Crystal, Symmetry, Case, expt., Theory, Volume [Å³ per atom]
hexagonal technetium mononitride, No. 194, (0001) plane strained biaxially by +2.4%, -, PBE, 9.9
tetragonal Zn2RuPt, No. 123, pressure: 2 GPa, -, SevenNet-0 (machine-learned potential), 14.3
trigonal InGaNAs, No. 156, +1.2% axial strain in the [1-100] direction, -, PBEsol, 18.7
rhombohedral PbGeCSi, No. 160, pressure: 8 GPa, -, SevenNet-l3i5 (machine-learned potential), 16.9
rhombohedral CdZnSn2O6, No. 146, ordered R3 structure with 46% unlike-atom pairs, -, MACE-MPA-0 (machine-learned potential), 12.7
tetragonal Fe3Co2Mn, No. 123, (001) plane strained biaxially by -3%, -, PET-OMat-S (machine-learned potential), 11.1
triclinic Al2Ge4O11, No. 2, -0.5% axial strain in the [010] direction, -, rev-vdW-DF2, 13.8
orthorhombic perovskite lanthanum scandium oxide, -, -, volume 13.31 Å³/atom (diffraction), PBE, 13.6
rock-salt silver monofluoride, -, -, volume 14.89 Å³/atom (diffraction), PET-MAD-S 1.6 (machine-learned potential), 14.9
L12 Pt3In, -, -, volume 15.86 Å³/atom (diffraction), PBEsol, 15.9
Lu2Sc2Sn3, P-6m2, at 6 GPa, -, PET-OMat-S (machine-learned potential), 27.9
monoclinic Co4HfZrSi4, No. 12, (010) plane strained biaxially by +1%, -, MACE-MPA-0 (machine-learned potential), 13.7
orthorhombic Nb2SiS, No. 44, -, -, SevenNet-0 (machine-learned potential), 16.5
tetragonal CsKMgSe2, No. 115, pressure: 4.5 GPa, -, LDA, 28.6
B20 manganese silicide, -, +2% axial strain in the [110] direction, unstrained MnSi (P213): volume 11.84 Å³/atom (diffraction), PBE, 11.7
rhombohedral ordered Si0.5Ge0.5, No. 166, -, -, rev-vdW-DF2, 22.0